Calculations on Cu2HgPbS3Se in #8 with PET-OMAD-S (machine-learned potential) (remark: without LO-TO splitting) yield a highest zone-center phonon frequency of 280 cm-1.
With PET-MAD-S 1.6 (machine-learned potential), we obtain for Ag2PtF6 in P-3m1 (remark: without LO-TO splitting) a highest zone-center phonon frequency of 568 cm-1.
With MACE-MPA-0 (machine-learned potential), we obtain for Fe9Al2Si in P-3m1 (remark: without LO-TO splitting) a highest zone-center phonon frequency of 342 cm-1.
With vdW-DF3-opt1, we obtain for YIrP in #187 (remark: without LO-TO splitting) a highest zone-center phonon frequency of 351 cm-1.
Calculations on orthorhombic perovskite barium metatitanate with r2SCAN+D3(BJ)-ATM (remark: without LO-TO splitting) yield a highest zone-center phonon frequency of 539 cm-1. Measurements on it find a highest zone-centre phonon of 532 cm⁻¹ (Raman scattering).
Calculations on Ba2Pt2Pd2Sb3 in I-4m2 with PET-MAD-S 1.6 (machine-learned potential) (remark: without LO-TO splitting) yield a highest zone-center phonon frequency of 193 cm-1.
With PET-OMat-S (machine-learned potential), we obtain for NaAlSi in P4/nmm (-1% biaxial strain in the (001) plane) (remark: without LO-TO splitting) a highest zone-center phonon frequency of 379 cm-1.
With WC, we obtain for a freestanding sheet of WS2 (tungsten(IV) sulfide) (-1% biaxial strain in its plane) (remark: without LO-TO splitting) a highest zone-center phonon frequency of 439 cm-1.
With r2SCAN+D3(BJ), we obtain for C10H6Cl2N2S2 in #2 (at 2 GPa) (remark: without LO-TO splitting) a highest zone-center phonon frequency of 3245 cm-1.
With SevenNet-l3i5 (machine-learned potential), we obtain for Fe3Pd8 in #12 (remark: without LO-TO splitting) a highest zone-center phonon frequency of 219 cm-1.
With hybrid DFT (HSE06), we obtain for TaW7 in #139 (remark: without LO-TO splitting) a highest zone-center phonon frequency of 216 cm-1.
Calculations on Nb4Mo2Co7 in R3m with MACE-MPA-0 (machine-learned potential) (remark: without LO-TO splitting) yield a highest zone-center phonon frequency of 285 cm-1.